First-principles data

compound & symmetry & case & method & remark & result & measured \\
\hline
hexagonal PtSc6Se2 & P-62m, #189 & - & DFT-PBEsol & - & density of states within about 0.2 eV of the Fermi level 1.137 states/eV per atom; shear modulus (Hill average) 38.44 GPa; Young's modulus (Hill average) 100.6 GPa; elastic constant C11 129.4 GPa; elastic constant C12 80.36 GPa; elastic constant C13 61.55 GPa & - \\
monoclinic C4H4Cl2HgN2O & P21/c, #14 & at 6 GPa & r2SCAN+D3(BJ) & - & volume 10.7 Å³/atom & C4H4Cl2HgN2O (P21/c) at ambient pressure: volume 13.60 Å³/atom (295 K, diffraction) \\
Pd2PtHg2O8 & C2/m & - & HSE12 & - & calculated smallest direct gap 2.824 eV; median energy of the optical transitions 5.763 eV & - \\
Ag2HgSiS4 & Pmn21 & - & DFT-PBEsol & without LO-TO splitting & highest zone-center phonon 508 cm-1 & - \\
tetragonal Co4FeMn3 & P4/mmm, #123 & - & PET-OMat-S (machine-learned potential) & without LO-TO splitting & highest zone-center phonon 291 cm-1 & - \\
rhombohedral ordered Cd0.75Zn0.25Se & R3m, #160 & - & DFT-r2SCAN & - & volume 27.3 Å³/atom & - \\
orthorhombic Ag2Al & Pmmn, #59 & -1.5% biaxial strain in the (001) plane, other dimensions held & MS2 & - & calculated band gap 0.00 eV & - \\
In3Ag2Co2Sb3 & P3m1 & - & PET-OMat-S (machine-learned potential) & - & volume 22.0 Å³/atom & - \\